We ran HSE06@PBE on CdZnS$_{2}$ (space group Pm) (+0.75% (001) biaxial strain) and found that its theoretical minimum direct band gap is 2.400 eV.
We ran PBE+U on K2V5O13 (space group I4mm) and found that its volume is 17.4 Å^3/atom.
When MgHgSe2 (space group P3m1) is calculated with WC, the elastic modulus C$_{33}$ is 68.96 GPa, the elastic modulus C$_{44}$ is 10.45 GPa, the ν$_{VRH}$ is 0.385, the longitudinal sound speed in the polycrystalline material is 3.388 km s⁻¹, the transverse acoustic velocity v$_{T}$ in polycrystalline form is 1.466 km s⁻¹ and the elastic Debye temperature θ$_{D}$ is 161.8 K.
When LaSbIn$_{2}$O$_{6}$ (space group P-3m1) (at a pressure of 6 GPa) is calculated with DFT (PBEsol), the theoretical VBM–CBM gap is 0.76 eV.
We ran DFT-LDA on In$_{4}$S$_{5}$Se (space group C2) and found that its a-axis length is 11.41 Å, its lattice parameter b is 6.560 Å, its c lattice constant is 7.043 Å, its ρ is 5.286 g cm⁻³, its nearest-neighbor distance averaged over all atoms is 2.542 Å and its conventional unit cell angle β is 123.6 deg.
When HfV$_{3}$O$_{8}$ (space group Immm) is calculated with DFT (PBE), the total magnetic moment per atom is 0.25 μ_B/atom.
When 1T-HfSe$_{2}$ (+1.5% (0001) biaxial strain) is calculated with optB88-vdW, the strain energy is 4.649 meV/atom and the mean biaxial stress (tension positive) is 1.931 GPa.
When TaReSe$_{4}$ (space group P-6m2) (at a pressure of 0.5 GPa) is calculated with PBE+D3(BJ), the volume is 20.1 Å^3/atom.
We ran MACE-MPA-0 (machine-learned potential) on SnGeC$_{14}$ (space group P-4m2) (under biaxial strain of +1% in the (001) plane, other dimensions fixed) and found that its strain energy is 2.747 meV/atom and its mean biaxial stress (tension positive) is 5.827 GPa.
We ran r2SCAN meta-GGA on LiAlCo$_{4}$Se$_{8}$ (space group F-43m) and found that its volume is 18.7 Å^3/atom.
When a two-dimensional (2D) nanosheet of TaPtS$_{3}$Se (strained -1% along both in-plane axes) is calculated with DFT (PBEsol) (remark: doubtful), the WF is 4.98 eV.
We ran MACE-MPA-0+D3(BJ) (machine-learned potential) on LiNaIn$_{2}$Se$_{4}$ (space group I-4) and found that its heat of formation is -0.84 eV/atom.
When TlGaTi$_{2}$S$_{6}$ (space group Pmm2) (+1.6% (001) biaxial strain) is calculated with DFT (PBEsol), the a-axis length is 4.860 Å.
We ran PBE0@PBE on MgCd3Se4 (space group P3m1) and found that its theoretical VBM–CBM gap is 2.37 eV.
We ran DFT (PBEsol) on MgScAlO$_{4}$ (space group R3m) and found that its minimum optical phonon frequency ω$_{min}$ at the Γ point (imaginary modes negative) is 140.6 cm⁻¹.
When gamma-TiCu (space group P4/nmm) (-3% uniaxial strain along [001]) is calculated with PET-OMAD-S (machine-learned potential), the volume is 13.7 Å^3/atom. Experiment gives unstrained TiCu (P4/nmm) a volume of 14.22 Å³/atom (diffraction).